Simulation summary

Q: What does DFT (PBEsol) give for Fe5Pd4Pt [P4/mmm] (on the lattice of Fe5Co4Pt)?
A: The DOS near EF (about ±0.2 eV) is 1.234 states/eV per atom, the spin polarisation of the electronic states near the Fermi level is -72.60 % and the maximum spin magnetic moment on a single atom is 2.765 μB.

Q: What does DFT (PBEsol) give for ordered Ta₀.₅Nb₀.₅N [Imm2]?
A: The cell volume per atom is 10.6 Å^3/atom.

Q: What does PET-OMAD-S (machine-learned potential) give for TaVN [P3m1] (remark: without LO-TO splitting)?
A: The highest Γ-point phonon frequency is 603 cm^-1.

Task: estimate the AM05 result for TaNb3N4 [Pmm2].
Answer: calculated VBM–CBM gap 0.00 eV

Q: What does r2SCAN meta-GGA give for Ru2Rh [Cmcm] (-2.4% uniaxial strain along [100])?
A: The DOS near EF (about ±0.2 eV) is 0.834 states/eV per atom, the E_strained − E_unstrained is 12.79 meV/atom and the uniaxial stress σ (positive in tension) is -12.69 GPa.

Q: What does r2SCAN meta-GGA give for YInAlGaO₆ [R3] (biaxially strained by +1% in the (0001) plane)?
A: The average electron effective mass is 0.35 m_e.

As measured, unstrained IrO2 (P42/mnm) has a volume of 10.68 Å³/atom (diffraction).
Task: estimate the DFT (PBE) result for IrO₂ [P4₂/mnm] (biaxially strained by -4.5% in the (001) plane).
Answer: cell volume per atom 10.3 Å^3/atom

Task: estimate the r2SCAN meta-GGA result for ordered Sc₀.₅Al₀.₅N [R3̄m].
Answer: average electron effective mass 0.39 m_e

Q: What does DFT (PBEsol) give for RbGaTe₂ [P6₃/mmc]?
A: The ΔEf is -0.46 eV atom⁻¹.

Task: estimate the DFT (PBE) result for BaPbTi₂O₆ [P4mm] (remark: doubtful).
Answer: average electron effective mass 0.77 m_e

When unstrained NbC (Fm-3m) is measured, the bulk modulus is 300 GPa (room-temperature experiment of Brown et al. 1966).
Task: estimate the DFT (PBE) result for NbC [Fm-3m] (on the lattice of HfC).
Answer: bulk modulus B0 176 GPa

Q: What does CHGNet 0.3.0 (machine-learned potential) give for Ti₂MnFe [P4/mmm] (biaxially strained by +1.5% in the (001) plane)?
A: The E_strained − E_unstrained is 3.829 meV/atom and the half-trace of the in-plane stress tensor (compression negative) is 3.130 GPa.

Task: estimate the HSE06@PBE result for Ca2PCl [P3m1].
Answer: calculated VBM–CBM gap 2.73 eV

Task: estimate the DFT (PBEsol) result for TiTaSiGe [Pmm2] (ε_[010] = +2%, uniaxial).
Answer: DOS near EF (about ±0.2 eV) 0.488 states/eV per atom, E_strained − E_unstrained 0.856 meV/atom and uniaxial stress σ (positive in tension) 1.523 GPa

Task: estimate the DFT (PBE) result for gamma-TiAl [P4/mmm] (ε_[100] = -2%, uniaxial).
Answer: cell volume per atom 16.1 Å^3/atom

Task: estimate the MACE-MPA-0 (machine-learned potential) result for Sr2SnRuO6 [I4/m].
Answer: lowest zone-centre optic mode frequency (negative when imaginary) -71.01 cm^-1

Task: estimate the EAM (force field) result for AgAl₃ [C2/m] (+1.6% biaxial strain in (001), no Poisson relaxation).
Answer: E_strained − E_unstrained 5.270 meV/atom and half-trace of the in-plane stress tensor (compression negative) 2.939 GPa

Task: estimate the r2SCAN meta-GGA result for LiNbSe₃ [C2/m].
Answer: lattice constant a 6.432 Å, b 11.23 Å, unit-cell parameter c 6.624 Å, D_calc 4.934 g/cm³, average nearest-neighbor distance 2.597 Å and conventional-cell β 108.7 deg

Q: What does GFN1-xTB (tight binding) give for Ge₇C [P3m1] (biaxially strained by +0.8% in the (0001) plane)?
A: The cell volume per atom is 21.7 Å^3/atom.

Q: What does DFT (PBEsol) give for MgSiAs₂O₈ [Amm2]?
A: The cell volume per atom is 11.3 Å^3/atom.

Q: What does PBEsol+D3 give for Bi₂Sb₂Se₃Te₃ [Pm] (remark: doubtful: the gap is so narrow that the bands may be crossed or inverted)?
A: The calculated Eg^dir is 0.116 eV.

Task: estimate the DFT-LDA result for a 2D form of ReSSe (fixed VSSe cell).
Answer: DOS near EF (about ±0.2 eV) 0.304 states/eV per atom

When unstrained AgInS2 (chalcopyrite, I-42d) is measured, the density is 5 g/cm³ (low-temperature form). When unstrained AgInS2 (chalcopyrite, L.T., I-42d) is measured, a = 5.828, c = 11.19 Å (298 K).
Q: What does DFT (PBEsol) give for tetragonal AgInS₂ (biaxially strained by +1% in the (110) plane)?
A: The lattice constant a is 5.798 Å, the unit-cell parameter c is 11.44 Å, the D_calc is 4.954 g/cm³, the average nearest-neighbor distance is 2.490 Å, the shortest bond length from S to its first coordination sphere is 2.481 Å and the longest S bond length in the first coordination shell is 2.518 Å.

Q: What does r2SCAN meta-GGA give for BaCaTi₂O₆ [P4/mmm] (ε_[110] = +1.6%, uniaxial) (remark: doubtful)?
A: The mh* (harmonic average over directions) is 1.294 m_e.